manganese rhodium selenide (Mn2RhSe4) (No. 12), ferromagnetic alignment | r2SCAN+SOC | net magnetic moment μ 0.99 Bohr magnetons per atom
cesium calcium manganese telluride (Cs2CaMn2Te4) (No. 12) | vdW-DF-cx | net magnetic moment μ 0.00 Bohr magnetons per atom
strontium hafnium iron oxide (Sr2HfFeO6) (No. 225) | HSE12 | net magnetic moment μ 0.20 Bohr magnetons per atom
Mn4Ir2Co intermetallic (No. 166), constrained to the Ti4Ir2Co lattice | DFT (r2SCAN) | net magnetic moment μ 2.63 Bohr magnetons per atom
Au3Ni5 intermetallic (No. 119) | DFT (PBEsol) | net magnetic moment μ 0.29 Bohr magnetons per atom
Pt2Se5TeV (No. 156) | r2SCAN+rVV10 | net magnetic moment μ 0.15 Bohr magnetons per atom
GeSeU (No. 139), +0.5% [001] uniaxial strain | DFT (r2SCAN) | net magnetic moment μ 0.69 Bohr magnetons per atom
TaMnNi5Rh intermetallic (No. 47), -0.8% [010] uniaxial strain | DFT (PBEsol) | net magnetic moment μ 0.51 Bohr magnetons per atom
Ba2CoZnO2S2 (P3m1), +3.6% biaxial strain in the (0001) plane | LAK | net magnetic moment μ 0.38 Bohr magnetons per atom
Mn2FePtNi8 intermetallic (No. 8), -0.8% equibiaxial strain in (100) | hybrid DFT (HSE06) | net magnetic moment μ 1.42 Bohr magnetons per atom
NpNi2Pb2 (I4/mmm) | hybrid DFT (HSE06) | net magnetic moment μ 0.01 Bohr magnetons per atom
Co3N (P6322), +1.6% biaxial strain in the (10-10) plane, other dimensions held | HSEsol | net magnetic moment μ 1.00 Bohr magnetons per atom
D019 Fe3Ga | AM05 | net magnetic moment μ 1.62 Bohr magnetons per atom
FeS2I (C2/m), +4.5% biaxial strain in the (001) plane | GAM | net magnetic moment μ 0.00 Bohr magnetons per atom
Cu4As6N12O (I-43m) | hybrid DFT (HSE06) | net magnetic moment μ 0.17 Bohr magnetons per atom
Hf3VSe8 (R-3m) | HSE06+D3(BJ) (remark: doubtful) | net magnetic moment μ 0.12 Bohr magnetons per atom
vanadium tin oxide (V2SnO6) (No. 162), AFM stacking of FM (0001) layers | DFT (PBEsol) | net magnetic moment μ 0.00 Bohr magnetons per atom
cubic BaFeO3, +2.4% [111] uniaxial strain | optPBE-vdW | net magnetic moment μ 0.70 Bohr magnetons per atom; vs experiment: unstrained BaFeO3 (cubic perovskite, Pm-3m): saturation moment per atom = 0.7 μB (powder, in a saturating field, magnetisation)
Fe3Ni intermetallic (No. 71), external pressure of 4 GPa | DFT (r2SCAN) | net magnetic moment μ 2.24 Bohr magnetons per atom
bismuth iron aluminum oxide (Bi2FeAlO6) (No. 123) | PBEsol+SOC | net magnetic moment μ 0.24 Bohr magnetons per atom
MgTi4Co5 intermetallic (No. 123) | MS1 (remark: doubtful) | net magnetic moment μ 0.37 Bohr magnetons per atom
MnPdNi6 intermetallic (No. 187) | DFT (PBEsol) | net magnetic moment μ 0.95 Bohr magnetons per atom
cobalt gallium carbide (Co5GaC2) (No. 71), +1% (001) biaxial strain, out-of-plane dimension fixed | DFT (r2SCAN) (remark: doubtful: the cell isn't fully relaxed) | net magnetic moment μ 0.02 Bohr magnetons per atom
Nb2Ir3Co3 (P-6m2) | DFT (r2SCAN) | net magnetic moment μ 0.40 Bohr magnetons per atom
strontium manganese chloride (SrMnCl4) (No. 10), 120° spin spiral | rev-vdW-DF2 | net magnetic moment μ 0.00 Bohr magnetons per atom
MgMnW2O8 (P2), spins parallel | hybrid DFT (HSE06) | net magnetic moment μ 0.42 Bohr magnetons per atom
FePtPd3Ir3 (Pmm2), spins up-up-down | TM | net magnetic moment μ 0.15 Bohr magnetons per atom
Fe9Co2Ni intermetallic (No. 123) | PBEsol+SOC | net magnetic moment μ 2.26 Bohr magnetons per atom
PuB12 (Fm-3m) | HSE12s | net magnetic moment μ 0.35 Bohr magnetons per atom
thulium manganese germanide (TmMn2Ge2) (No. 139), -1.5% equibiaxial strain in (110) | hybrid DFT (HSE06) | net magnetic moment μ 1.82 Bohr magnetons per atom
MnFe4Co2Pd intermetallic (No. 139) | HSEsol | net magnetic moment μ 2.51 Bohr magnetons per atom
ScMnCl5 (C2/c), spins parallel | DFT (r2SCAN) | net magnetic moment μ 0.71 Bohr magnetons per atom